AlB2-type tantalum diboride / vdW-DF-cx / average volume per atom: 9.1 Å3/atom [experimental value: volume = 8.93 Å³/atom (diffraction)]